DFT results

BS (No. 84) | r²SCAN+rVV10 | volume 13.0 Å3/atom
Ca5La4Pd6 (No. 146) | DFT-r2SCAN | volume 27.1 Å3/atom
Ge5Mg4Pt5Zn (No. 62) | DFT-r2SCAN | volume 16.9 Å3/atom
SrTe3 (Pm-3n) | r²SCAN+rVV10 | volume 30.6 Å3/atom
BaPt2Ra3 (No. 156) | DFT-r2SCAN | volume 48.6 Å3/atom
Co2Cu3Li5O10 (No. 12) | r²SCAN+U | volume 8.3 Å3/atom
C15 Ir2Sc | DFT-r2SCAN | volume 16.6 Å3/atom; vs experimental value: volume 16.53 Å³/atom (diffraction)
Li5Mg2N3 (No. 160) | DFT-r2SCAN | volume 10.3 Å3/atom
B3C3Sr clathrate | DFT-r2SCAN | volume 8.3 Å3/atom
AgGaO2 (No. 33) | DFT-r2SCAN | volume 13.6 Å3/atom; vs experimental value: volume 13.59 Å³/atom (293 K, diffraction)
LaNbO6Ti (No. 8) | DFT-r2SCAN | volume 13.9 Å3/atom
Bi2Hf6Os (No. 189) | DFT-r2SCAN | volume 21.9 Å3/atom
HoRh2Si2 (I4/mmm) | DFT-r2SCAN | volume 16.1 Å3/atom; vs experimental value: volume 15.94 Å³/atom (diffraction)
KLuF4 (Cmcm) | DFT-r2SCAN | volume 18.9 Å3/atom
Bi2O6PbTe (No. 36) | DFT-r2SCAN | volume 16.1 Å3/atom
Br2I2SeSn3 (No. 164) | r²SCAN+rVV10 | volume 34.4 Å3/atom